Simulation summary

compound & space group & experiment & method & mean atomic volume [Å³/atom] \\
\hline
AlGaP2 & P3m1, #156 & - & PBEsol+D3(BJ) & 19.8 \\
tetrataenite (FeNi) & - & volume = 11.49 Å³/atom (diffraction) & PBEsol & 10.8 \\